Calculations on MoGa4 (Immm) with PET-OMat-S (machine-learned potential) yield a volume of 17.6 Å³ per atom.

With PBE+D3, we obtain for Ca2In2O5 (Ima2) (+1% biaxial strain in the (001) plane) (remark: doubtful: the differences between the cells may be largely numerical noise or rounding) a conduction-band effective mass of 0.32 mₑ.

With DFT (PBE), we obtain for a sheet of MoSe2 an ionization energy of 5.29 eV.

Calculations on SnTiBa2O6 (Pmm2, #25) (biaxially strained by +0.5% in the (010) plane) with DFT (PBEsol) yield a conduction-band effective mass of 0.37 mₑ.

Calculations on PbZrO3 (Amm2) (-2.4% uniaxial strain along [100]) with DFT (PBE) yield a theoretical energy gap of 2.66 eV.

Calculations on PbAl2HfO6 (I-42m) with MACE-MPA-0 (machine-learned potential) (remark: without LO-TO splitting) yield a top zone-centre optical mode of 710 1/cm.

Calculations on MnRbSe2O6 (P63mc, #186) with r2SCAN meta-GGA yield a max. atomic spin moment ms of 3.950 μB.

Calculations on wurtzite GaN (in the AlN lattice) with r2SCAN meta-GGA yield a theoretical direct band gap of 2.985 eV. Experiment gives unstrained GaN (wurtzite, P63mc) a band gap of 3.5 eV.

With DFT (PBEsol), we obtain for IrCs2Cl3I3 (R3m, #160) a D(E) averaged from about 0.2 eV below to about 0.2 eV above EF of 0.793 states/eV per atom.

With revPBE, we obtain for PtCo3SiGe (Pm, #6) (in the Co3NiSiGe lattice) a theoretical energy gap of 0.00 eV.

With PET-OMat-S+D3(BJ) (machine-learned potential), we obtain for GaIn4As2Sb3 (Cm, #8) a lowest optical phonon frequency at Γ (imaginary shown as negative) of 34.24 1/cm.

With DFT (PBE), we obtain for NaLiAl2O4 (C2/m) (+3.6% shear strain between [001] and [010]) a theoretical energy gap of 5.59 eV.

Calculations on GaB3N3P (Pmm2) with GFN1-xTB (tight binding) (remark: doubtful) yield a hole effective mass mh* harmonically averaged over directions of 0.539 mₑ.

With optB88-vdW, we obtain for MnNbBaAs2 (I-4m2, #119) a magnetic moment of 0.39 μB/atom.

Calculations on Al3Pt2 (P-3m1, #164) with DFT (PBE) yield a D(E) averaged from about 0.2 eV below to about 0.2 eV above EF of 0.176 states/eV per atom.

Calculations on CrSb (P63/mmc) (at 7.5 GPa) with TPSS yield a D(E) averaged from about 0.2 eV below to about 0.2 eV above EF of 0.534 states/eV per atom, a ⟨vF⟩ of 4.463 10⁵ m/s, an electron spin polarization in an energy window around EF of 17.58 % and a max. atomic spin moment ms of 2.444 μB. When CrSb (hexagonal, P63/mmc) at ambient pressure is measured, the ordered moment is 2.7 μB (for Cr, neutron diffraction).